DFT results

## tetragonal YSi<sub>2</sub>TaO<sub>8</sub> (I-4)
r2SCAN-L results
calculated band gap: 3.6 eV

## orthorhombic KLiTe (potassium lithium telluride) (Pnma)
PET-OMat-S (machine-learned potential) results
remark: without LO-TO splitting
highest zone-center phonon frequency: 286 cm-1

## BN (F-43m), +2.25% shear strain between [110] and [001]
hybrid DFT (HSE06) results
remark: without LO-TO splitting
highest zone-center phonon frequency: 1113 cm-1
expt.: unstrained BN (zinc blende (cubic), F-43m): highest zone-centre phonon 1056 cm⁻¹ (Raman scattering)

## monoclinic In<sub>4</sub>AlGaP<sub>2</sub>As<sub>4</sub> (Cm), (001) biaxial strain, ε = -0.75%
DFT (r2SCAN) results
lowest optical phonon at the zone centre (negative if imaginary): 45.41 cm⁻¹